{"formula": "quadruple perovskite YFe4Cu3O12", "sg": "Im-3, #204", "case": "neutral Cu vacancy defect (Vac_Cu), 40-atom supercell, elemental reference states", "xc": "DFT (r2SCAN)", "remark": "doubtful", "E_form [eV]": 2.5}
{"formula": "YInO3", "sg": "Pnma, #62", "case": "Hg on the In site (Hg_In), on 1 of 8 sublattice sites", "measured": "undoped YInO3 (P63cm): band gap = 3.8 eV (powder, diffuse reflectance edge)", "xc": "HSE03", "computed maximum bandgap in the neighbourhood of the Fermi energy [eV]": 1.962, "computed energy gap between occupied and unoccupied states [eV]": 1.156, "total spin moment ms of the cell [μB]": 1, "maximum spin magnetic moment on a single atom [μB]": 0.270}
{"formula": "Y2GaSi2", "sg": "P4/mbm, #127", "case": "neutral Y on the Ga site (Y_Ga), 30-atom supercell, elemental reference states", "xc": "PET-OMat-S (machine-learned potential)", "E_form [eV]": 0.5}
{"formula": "MnO", "sg": "R-3m, #166", "case": "Fe on the Mn site (Fe_Mn), -3.6% biaxial strain in the (0001) plane, 1/14 doping", "xc": "DFT-PBEsol", "unit-cell edge length a [angstrom]": 3.033, "unit-cell parameter c [angstrom]": 7.570, "average nearest-neighbor distance at the 6-coordinate dopant site [angstrom]": 2.137, "volumetric strain based on volume per atom [%]": -0.366}
{"formula": "ZrHgS2", "sg": "R-3m", "xc": "DFT-PBEsol", "remark": "doubtful: it relaxed to a cell whose proportions differ from the given one's by over 8%", "C44 [GPa]": 4.97, "Poisson's ratio (Hill)": 0.233}
{"formula": "BaGaAlTe4", "sg": "P4/nbm", "case": "(100) surface, 4.2 Å film", "xc": "hybrid DFT (HSE06)", "avg. NN distance rNN [angstrom]": 2.771, "film thickness measured between the outermost atomic centers [angstrom]": 2.768, "minimum distance between any two atoms [angstrom]": 2.641}
{"formula": "Ca2MgAg3", "sg": "P-3m1, #164", "case": "(10-10) surface plane, t_film = 8.7 Å", "xc": "vdW-DF2", "remark": "doubtful: it includes the strain energy of another functional's geometry", "surface energy per unit area [J/m²]": 0.7}
{"formula": "NbWMo2", "sg": "Immm", "case": "(100) surface, 11.1 Å film", "xc": "HISS", "computed Eg [eV]": 0.0}
{"formula": "SnS2", "sg": "I-42d", "case": "Bi substituting for Sn, 1 in 10", "xc": "DFT-PBEsol", "total spin moment ms of the cell [μB]": 0.999, "maximum spin magnetic moment on a single atom [μB]": 0.127}
{"formula": "Nb4Sn3", "sg": "I4/mmm, #139", "xc": "rev-vdW-DF2", "density of states N(E) averaged over approximately EF ± 0.2 eV [states/eV per atom]": 0.660}
{"formula": "CsCuF3", "sg": "P4/mbm, #127", "case": "(101) surface plane, t_film = 10.0 Å", "xc": "DFT (r2SCAN)", "magnetic moment [Bohr magnetons per atom]": 0.2}
{"formula": "Mg2HfPt3", "sg": "P-3m1, #164", "case": "(10-10) surface plane, t_film = 3.9 Å", "xc": "r2SCAN+D3(BJ)-ATM", "surface energy per unit area [J/m²]": 1.8}
{"formula": "CaNiAl", "case": "(010) surface slab, around 8 Å in thickness, indices relative to the ordered structure's axes, outermost Ni exchanged for Pt", "xc": "DFT (r2SCAN)", "work function [eV]": 3.2}
{"formula": "Si2CSn", "sg": "Fmm2, #42", "case": "(100) surface plane, t_film = 9.2 Å", "xc": "r2SCAN+SOC", "remark": "doubtful: it includes the strain energy of another functional's geometry", "surface energy per unit area [J/m²]": 1.1}
{"formula": "RuIrO4", "sg": "I41md, #109", "xc": "DFT (LDA)", "remark": "doubtful: it includes the strain energy of another functional's geometry", "E_f [eV atom⁻¹]": -1.4}
{"formula": "IrCoNi2Al4", "sg": "R-3m, #166", "case": "neutral Ni on the Ir site (Ni_Ir), 32-atom supercell", "xc": "DFT-PBEsol", "density of states N(E) averaged over approximately EF ± 0.4 eV [states/eV per atom]": 0.539, "spin polarization around the Fermi energy [%]": -6.34, "total spin moment ms of the cell [μB]": 2.192, "maximum spin magnetic moment on a single atom [μB]": 0.453}
{"formula": "NaLi2AgI4", "sg": "I-42m, #121", "xc": "PET-MAD-S 1.6+D3(BJ) (machine-learned potential)", "minimum optical phonon frequency ω_min at the Γ point (imaginary modes negative) [1/cm]": 27.49}
{"formula": "ordered InP0.5Sb0.5", "sg": "P3m1, #156", "case": "neutral In vacancy defect (Vac_In) (site 5 of 6), 36-atom supercell", "xc": "r2SCAN+D3(BJ)", "remark": "doubtful", "total spin moment ms of the cell [μB]": 0.124, "maximum spin magnetic moment on a single atom [μB]": 0.014}
{"formula": "Y3PdZn3Ge2", "sg": "P-62m, #189", "case": "(10-10) surface plane, t_film = 5.9 Å", "xc": "hybrid DFT (HSE06)", "remark": "doubtful: it includes the strain energy of another functional's geometry", "surface energy per unit area [J/m²]": 1.5}
{"formula": "Ti6Fe3CoZn2", "sg": "I4mm, #107", "xc": "DFT (r2SCAN)", "remark": "doubtful", "cell volume per atom [A^3/atom]": 14}
{"formula": "Ga4PAs2Sb", "sg": "Amm2", "case": "neutral Sb vacancy, 32-atom cell", "xc": "r2SCAN+D3(BJ)", "remark": "doubtful: the result may have an error that comes from the set-up or the analysis", "maximum spin magnetic moment on a single atom [μB]": 0.095}
{"formula": "trirutile Li2GeF6", "case": "Pb on the Li site (Pb_Li), on 1 of 8 sublattice sites", "xc": "DFT-PBEsol", "total spin moment ms of the cell [μB]": 1, "maximum spin magnetic moment on a single atom [μB]": 0.249}
{"formula": "ordered Mg0.5Zn0.5Se", "sg": "Pmc21, #26", "case": "(010) surface plane, t_film = 7.1 Å", "xc": "HSEsol", "computed Eg [eV]": 3.3}
{"formula": "SrIrIn2", "case": "(001) surface slab, with a thickness of about 8 Å", "xc": "hybrid DFT (HSE06)", "computed Eg [eV]": 0.0}
{"formula": "YZr2Cu9", "sg": "R-3m, #166", "case": "neutral Cu vacancy defect (Vac_Cu) (site 2 of 3), 36-atom supercell", "xc": "DFT-PBEsol", "density of states N(E) averaged over approximately EF ± 0.4 eV [states/eV per atom]": 0.751}
{"formula": "ordered Zr0.5Ti0.5Si0.75Ge0.25Te", "sg": "Fmm2, #42", "xc": "hybrid DFT (HSE06)", "remark": "doubtful: it relaxed to a cell whose proportions differ from the given one's by over 8%", "density of states N(E) averaged over approximately EF ± 0.4 eV [states/eV per atom]": 0.212, "formation energy referenced to the P4mm phases of ZrTiGe2Te2 and ZrTiSi2Te2 [meV atom⁻¹]": 2.319}
{"formula": "PuGe3", "sg": "Pm-3m, #221", "case": "(111) surface plane, t_film = 9.7 Å", "xc": "DFT-PBEsol", "remark": "not the ground state", "avg. NN distance rNN [angstrom]": 2.837, "film thickness measured between the outermost atomic centers [angstrom]": 7.325, "minimum distance between any two atoms [angstrom]": 2.760}
{"formula": "LiScPb2O6", "sg": "R3, #146", "xc": "DFT (LDA)", "E_f [eV atom⁻¹]": -2.0}
{"formula": "PtNi3", "sg": "R-3m", "case": "(11-20) surface, 3.9 Å film", "xc": "DFT (r2SCAN)", "work function [eV]": 4.5}
{"formula": "Fe2RuCo5Ni2", "sg": "Cm, #8", "xc": "PBEsol+DMFT", "largest long-lived d-shell local moment in the paramagnetic state [μB]": 1.503, "highest instantaneous on-site magnetic moment of the d electrons [μB]": 2.261, "quasiparticle mass renormalization": 2.142}
{"formula": "FePt", "sg": "C2/m, #12", "case": "(100) surface plane, t_film = 13.0 Å", "xc": "DFT-PBEsol", "density of states N(E) averaged over approximately EF ± 0.2 eV [states/eV per atom]": 0.842, "spin polarization around the Fermi energy [%]": -50.25, "maximum spin magnetic moment on a single atom [μB]": 2.930}
{"formula": "Sc2W2C3", "sg": "C2/m", "case": "(001) surface, 5.2 Å film", "xc": "DFT (LDA)", "density of states N(E) averaged over approximately EF ± 0.2 eV [states/eV per atom]": 0.583}